Formula	Symmetry	Case	Functional	Remark	Result	lab value
Sn2SeTe	R-3m	(11-20) surface, 4.3 Å film	revTPSS	-	electron affinity (EA) 3.66 eV	-
Hf2GeSi3	C2, #5	(100)-oriented surface, 4.4 Å film	PBEsol	-	E_vac − EF 4.18 eV	-
Nb2AsP	Imm2, #44	-	PET-OMat-S (machine-learned potential)	-	volume 17.0 Å³ per atom	-
perovskite RbMnF3	Pm-3m	-	PET-OMat-S+D3(BJ) (machine-learned potential)	not the ground state	volume 15.7 Å³ per atom	-
calcium iron cobalt phosphide CaFeCoP2	I-4m2, #119	(100)-oriented surface, 7.6 Å film	PBE	doubtful	E_vac − EF 4.16 eV	-
hafnium nitride HfN	Immm, #71	-	PBEsol	-	cell length a 3.175 Å; lattice parameter b 3.176 Å; length of lattice vector c 4.488 Å; mass per unit volume 14.13 g/cm^3; mean nearest-neighbor separation 2.244 Å; average nearest-neighbor distance around Hf (CN = 6) 2.245 Å	HfN (fcc, Fm-3m): density 13.94 g/cm³
Pt2GeSi	Pmn21	(100) surface, 5.5 Å film	PBE	-	electronic density of states near the Fermi level (within about 0.2 eV) 0.453 states/eV per atom	-
SnGeSi2O8	Pm	neutral Ge-on-Si antisite (site 2 of 2), 48-atom cell	HSE06@PBE	-	calculated width of the largest electronic gap close to EF 4.290 eV; calculated gap between the highest occupied and lowest unoccupied levels 4.290 eV	-
CsBe2BO3F2	R32	neutral B vacancy, 36-atom cell	PBEsol	-	total magnetic moment per cell 3 μB; largest local spin magnetic moment μ_spin 0.651 μB	-
Al2SeS	R3m, #160	-	HSE06@PBE	-	calculated width of the largest electronic gap close to EF 1.986 eV; calculated gap between the highest occupied and lowest unoccupied levels 1.986 eV	-
Fe	Fm-3m	(001) surface, 3.4 Å film	LDA	doubtful	E_vac − EF 4.67 eV	Fe (Im-3m): work function 4.67 eV ((001) face)
cubic GaP	-	(110)-oriented surface, 9.6 Å film	PBE	-	IP 5.29 eV	ionisation energy 6.01 eV ((110) face)
In2TeSe	-	2D form	PBEsol	doubtful	electron affinity (EA) 4.18 eV	-
platinum nickel germanide PtNiGe2	Pmn2_1, #31	(100)-oriented surface, 7.3 Å film	PBE	-	surface energy σ 1.22 J/m^2	-
MgAl	R-3m	-	PBE	-	electronic density of states near the Fermi level (within about 0.4 eV) 0.436 states/eV per atom	-
hafnium zirconium titanium silicide HfZr2TiSi4	Pm, #6	neutral antisite Ti on the Zr sublattice (Ti_Zr) (site 2 of 2), 32-atom cell, from the pure elements	SevenNet-0 (machine-learned potential)	-	E_form 0.35 eV	-
Ba-Sn compound BaSn5	P6/mmm, #191	-	r2SCAN	-	volume 30.4 Å³ per atom	-
ZrCuSi2	P4/nmm	Ga substituting for Si (8-fold site), 1 in 16	PBEsol	-	electronic density of states near the Fermi level (within about 0.4 eV) 0.413 states/eV per atom	-
rock-salt ZrN	Fm-3m	neutral H interstitial, 32-atom cell, N-rich	PBE	-	E_form 1.43 eV	-
tantalum niobium carbide TaNbC2	P4/mmm, #123	(110)-oriented surface, 4.4 Å film	LDA	-	surface energy σ 2.07 J/m^2	-
Zr2GeSiO8	Cmm2, #35	-	PBE0	-	calculated width of the largest electronic gap close to EF 4.955 eV; calculated gap between the highest occupied and lowest unoccupied levels 4.955 eV	-
rock-salt ScN	Fm-3m, #225	(110)-oriented surface, 11.1 Å film	PET-OMAD-S (machine-learned potential)	-	surface energy σ 2.94 J/m^2	-
Na3TaSb2O9	P-3m1, #164	-	LDA	doubtful	hole effective mass (harmonic mean over directions) 1.302 m0	-
Au-Mg compound Au3Mg2	P-3m1, #164	neutral antisite Au on the Mg sublattice (Au_Mg), 30-atom cell	PBE	-	electronic density of states near the Fermi level (within about 0.4 eV) 0.315 states/eV per atom	-